Computed values

Task: estimate the DFT (PBE) result for hexagonal CrLaGe₃ (No. 194).
Answer: net magnetic moment μ 0.25 μB per atom
Experiment gives CrLaGe3 (P63/mmc) a saturation moment per atom of 0.25 μB (hexagonal).

Task: estimate the DFT (PBE) result for orthorhombic TiLi₂TeO₆ (No. 34).
Answer: computed energy band gap 2.42 eV
Measurements on TiLi2TeO6 (Pnn2) find a band gap of 3.67 eV.

Q: What does r2SCAN+U give for monoclinic CoB₂O₃F₂ (No. 8)?
A: The net magnetic moment μ is 0.00 μB per atom.

Q: What does r2SCAN meta-GGA give for orthorhombic Be₃PdB₂ (No. 44)?
A: The cell volume per atom is 8.4 Å³/atom.

Task: estimate the r2SCAN+U result for triclinic ThCoI₅Br (No. 1).
Answer: enthalpy of formation -1.06 eV atom⁻¹

Q: What does r2SCAN meta-GGA give for H-phase AlTi₂N?
A: The shear modulus of elasticity is 130.2 GPa and the Young's modulus (Y) is 310 GPa.
In experiments on AlTi2N (P63/mmc), the shear modulus is 112 GPa (ultrasonic pulse echo) and the Young's modulus is 285 GPa (211 MAX phase).

Q: What does r2SCAN meta-GGA give for tetragonal W₄NaKO₁₂ (No. 123)?
A: The enthalpy of formation is -2.34 eV atom⁻¹.

Task: estimate the r2SCAN meta-GGA result for tetragonal CoRe₄B (No. 97).
Answer: volumetric mass density 18.27 g cm⁻³, formation energy ΔEcp relative to the most competing phases 135 meV per atom, E_coh 6.86 eV atom⁻¹ and total density of states (TDOS) at EF 0.77 per eV per atom